DFT results

1. Sn3ReS8 (No. 187), fixed Mo3ReS8 cell: LDA (remark: doubtful) largest local spin magnetic moment μ_spin 0.000 μ_B
2. Zn2CrMn2O8 (No. 31): PBE+U largest local spin magnetic moment μ_spin 3.160 μ_B
3. Sr4RuMnO8 (Cmmm): PBE+U largest local spin magnetic moment μ_spin 3.810 μ_B
4. α-quartz-type ferric phosphate, -0.5% isotropic strain within the (11-20) plane: PBE0 (remark: not the ground state) largest local spin magnetic moment μ_spin 4.205 μ_B; vs experimental value: FePO4 (Pnma): ordered moment 4.15 μB (for Fe, at 2 K, by neutron diffraction, on a powder)
5. SrCuVF6 (No. 163): PBE+U largest local spin magnetic moment μ_spin 1.990 μ_B
6. KNaNiF4 (No. 107), ε_[110] = +2%, uniaxial: rev-vdW-DF2+U largest local spin magnetic moment μ_spin 1.844 μ_B
7. InFeO2 (No. 70): PBE+U largest local spin magnetic moment μ_spin 3.700 μ_B
8. La2FeCoO6 (No. 14): PBE+U largest local spin magnetic moment μ_spin 4.170 μ_B
9. H2MnO2 (No. 12): rVV10 largest local spin magnetic moment μ_spin 4.168 μ_B; vs experimental value: H2MnO2 (P-3m1): ordered moment 4.95 μB (powder, for Mn, low-temperature magnetic structure determination)
10. Ca4Cr7O16 (No. 42): PBE+U largest local spin magnetic moment μ_spin 2.850 μ_B
11. NaMn5O8 (No. 53): r²SCAN largest local spin magnetic moment μ_spin 4.390 μ_B
12. cesium hexafluorovanadate(V) (No. 132): r²SCAN largest local spin magnetic moment μ_spin 0.000 μ_B
13. Li2FeP2S6 (No. 149): PBEsol+U largest local spin magnetic moment μ_spin 3.676 μ_B
14. AgNiSnO4 (No. 74): PBE+U largest local spin magnetic moment μ_spin 1.690 μ_B
15. dysprosium tantalate (No. 13), uniaxial strain ∥ [010]: -3%, transverse dimensions constant: SCAN (remark: not the ground state) largest local spin magnetic moment μ_spin 4.906 μ_B
16. CdZnMn4O8 (No. 22), +3% isotropic strain within the (001) plane: LAK largest local spin magnetic moment μ_spin 3.692 μ_B
17. Ag4Cu3FeF12 (P-1): PBE+U largest local spin magnetic moment μ_spin 4.390 μ_B
18. NaCoF4 (No. 65), (001)-plane biaxial strain: -1.5%, cell clamped out of plane: PBE largest local spin magnetic moment μ_spin 3.195 μ_B
19. MgLa4Mn (No. 216): PBE largest local spin magnetic moment μ_spin 2.510 μ_B
20. Sr2InMnO5 (No. 46): r²SCAN largest local spin magnetic moment μ_spin 3.580 μ_B
21. MgMnC2O6 (R-3): r²SCAN largest local spin magnetic moment μ_spin 4.600 μ_B
22. K2SrNiN6O12 (Fm-3), at 4.5 GPa: AM05 largest local spin magnetic moment μ_spin 1.361 μ_B
23. V2SnO6 (R3m): PBE+U largest local spin magnetic moment μ_spin 0.000 μ_B
24. Ti3VO8 (P2/m): HSE06 largest local spin magnetic moment μ_spin 0.927 μ_B